DFT results

Q: What does GW (G0W0 from HSE06) give for AgHgBiF6 (P3)?
A: The theoretical smallest direct gap is 5.185 eV.

Task: estimate the LDA+U result for tetragonal ZnInAlTe4 (I-4).
Answer: theoretical smallest direct gap 0.971 eV

Task: estimate the HSE06 result for hexagonal lithium fluoride (P63/mmc).
Answer: theoretical smallest direct gap 9.881 eV
As measured, LiF (Fm-3m) has an optical gap of 12.6 eV (lowest exciton).

Q: What does AK13 give for trigonal ScYN2 (P-3m1)?
A: The theoretical smallest direct gap is 1.347 eV.

Task: estimate the r2SCAN result for MgTl2SiSe4 (I-42m).
Answer: theoretical smallest direct gap 1.053 eV

Q: What does HSE06+D3 give for trigonal GaBiCl6 (P312)?
A: The theoretical smallest direct gap is 4.659 eV.

Task: estimate the MS0 result for pirquitasite (silver zinc tin sulfide) (I-4).
Answer: theoretical smallest direct gap 0.881 eV

Task: estimate the HSE06 result for Sr2IBr3 (P-4m2) (on the lattice of Ba2IBr3).
Answer: theoretical smallest direct gap 4.581 eV